NiAs-type MoN [P63/mmc], +2% biaxial strain in the (0001) plane
functional: revTPSS
density of electronic states g(E) within roughly 0.2 eV on either side of the Fermi level: 0.472 states/eV per atom
average band velocity magnitude at EF: 6.889 10⁵ m/s

Ga2AlSbAs2 [Cm]
functional: r²SCAN
hole eff. mass (directional harmonic avg.): 0.149 m_e

beta-BiI [C2/m], +1.2% biaxial strain in the (100) plane
functional: PBE+D3(BJ)
V/N: 40.0 Å³/atom
experimental value: unstrained BiI (C2/m): volume 39.78 Å³/atom (diffraction)

ordered AlP0.25As0.75 [I-42m]
functional: GGA-PBE
elastic tensor component C13: 51.97 GPa
elastic tensor component C33: 108.9 GPa
elastic tensor component C44: 53.42 GPa
isotropic Poisson ratio (VRH): 0.255
empirically estimated Vickers hardness: 6.271 GPa
polycrystalline longitudinal sound velocity: 6.182 km s⁻¹

LuAlO3 [R-3]
functional: HSE03
computed smallest valence-to-conduction band gap at the same k-point: 6.560 eV

Hg6S2SeTe3 [P31m], -2.25% equibiaxial strain in (10-10)
functional: GGA-PBEsol
V/N: 29.9 Å³/atom

rock-salt ScSe [Fm-3m], ε_[111] = +0.8%, uniaxial
functional: GGA-PBE
V/N: 20.6 Å³/atom
experimental value: unstrained ScSe (Fm-3m): volume 20.09 Å³/atom (diffraction)

Sb2V3 [R-3m], -2% equibiaxial strain in (0001)
functional: MACE-MPA-0 (machine-learned potential)
strain-induced change in total energy: 10.02 meV/atom
mean in-plane stress σ∥ (positive = tensile): -4.728 GPa

AsInPd5 [P4/mmm]
functional: GGA-PBE
V/N: 16.6 Å³/atom

hexagonal-diamond Ge [P63/mmc], +0.5% uniaxial strain along [11-20]
functional: GGA-PBEsol
remark: without LO-TO splitting
maximum zone-center phonon frequency (no LO-TO splitting): 288 1/cm
experimental value: unstrained Ge (4-layer polytype, P63/mmc): highest zone-centre phonon 299 cm⁻¹ (powder, Raman)

Pb2SeSnTe2 [P-3m1], ε_[11-20] = +1.2%, uniaxial
functional: PBE0
computed smallest valence-to-conduction band gap at the same k-point: 1.067 eV

ordered Sn0.375Si0.125Ge0.5 [P3m1], +1.5% equibiaxial strain in (0001)
functional: GGA-PBE
computed band gap: 0.00 eV

zinc-blende AsGa, shear strain of +3% between the [110] and [001] directions
functional: GGA-PBEsol
CBM effective mass: 0.03 m_e
experimental value: unstrained AsGa (F-43m): electron mass 0.067 m_e (bulk)

FeMnO4Si [P2_12_12_1]
functional: PBE+U
magnetic moment: 0.00 μB/atom

Ge2Y2Te5 [P-3m1]
functional: LDA
computed smallest valence-to-conduction band gap at the same k-point: 0.848 eV

Bi2SeTe2, nanosheet
functional: LDA
cell length a: 4.218 angstrom
mean nearest-neighbour (NN) spacing: 3.009 angstrom
distance between the outermost atomic planes: 7.157 angstrom
shortest bond length from Se to its first coordination sphere: 3.044 angstrom
longest Se–X distance (X = first-shell neighbor): 3.044 angstrom

ordered Sn0.125Ge0.125Si0.75 [Cm], Cm ordered phase, 50% dissimilar pairs
functional: r2SCAN0
remark: doubtful: it includes the strain energy of another functional's geometry
total energy with respect to the P-42m-ordered phase: -4.140 meV/atom

Cu3SbSe4 [I-42m]
functional: GGA-PBE
density of electronic states g(E) within roughly 0.2 eV on either side of the Fermi level: 0.436 states/eV per atom

NV [Fm-3m], P = 9 GPa
functional: MACE-MPA-0 (machine-learned potential)
V/N: 8.2 Å³/atom
experimental value: NV (Fm-3m) at ambient pressure: volume 8.77 Å³/atom (diffraction)

CdF8Sr3 [Pm-3m]
functional: PBE+D3
V/N: 15.8 Å³/atom

C15 Pt2Sr
functional: r²SCAN
V/N: 20.0 Å³/atom

Ba2HfO6Pb [P4/mmm], ε_[001] = +1.2%, uniaxial
functional: GGA-PBE
V/N: 15.7 Å³/atom

GeSc2Se2Te2 [I-4m2], -0.75% equibiaxial strain in (001)
functional: MACE-MPA-0 (machine-learned potential)
V/N: 26.4 Å³/atom

GeLi2O6Te [R3]
functional: GGA-PBE
V/N: 9.8 Å³/atom